With PET-OMat-S (machine-learned potential), we obtain for CdPbSSe (R3m, no. 160) (under an applied pressure of 2 GPa) (remark: without LO-TO splitting) a highest zone-center phonon frequency of 209 cm⁻¹.

With DFT (PBEsol), we obtain for K3Br2I (P-6m2, no. 187) an elastic constant C13 of 8.92 GPa, an elastic constant C33 of 30.55 GPa, an elastic constant C44 of 8.17 GPa, a Poisson's ratio (Hill average) of 0.297, a longitudinal speed of sound in a polycrystal of 2.779 km/s and a transverse speed of sound in a polycrystal of 1.492 km/s.

With WC, we obtain for B20 nickel monosilicide (P213, no. 198) a density of states within about 0.2 eV of the Fermi level of 0.343 states/eV per atom.

Calculations on TiZr2Hf2N5 (Immm, no. 71) ((010)-plane biaxial strain: -1%) with DFT (r2SCAN) yield a density of states within about 0.2 eV of the Fermi level of 0.320 states/eV per atom, an energy relative to the unstrained cell of 4.706 meV/atom and a mean in-plane stress, positive in tension of -6.610 GPa.

Calculations on ordered Zr0.5Ti0.5O2 (Cm, no. 8) ((001)-plane biaxial strain: +2%) with revTPSS yield a calculated band gap of 2.42 eV. Experiment gives unstrained Zr0.5Ti0.5O2 (alloy, Pbcn) a band gap of 3.65 eV (diffuse reflectance at room temperature).

Calculations on KAuZrS3 (Cmcm) with DFT (PBE) yield a calculated band gap of 0.67 eV.

Calculations on NbHfO4 (Pmmn, no. 59) (under an applied pressure of 8 GPa) with DFT (PBEsol) yield a volume of 10.2 Å³ per atom.

Calculations on Li2TaSbO6 (R-3) with SevenNet-0 (machine-learned potential) (remark: without LO-TO splitting) yield a highest zone-center phonon frequency of 814 cm⁻¹.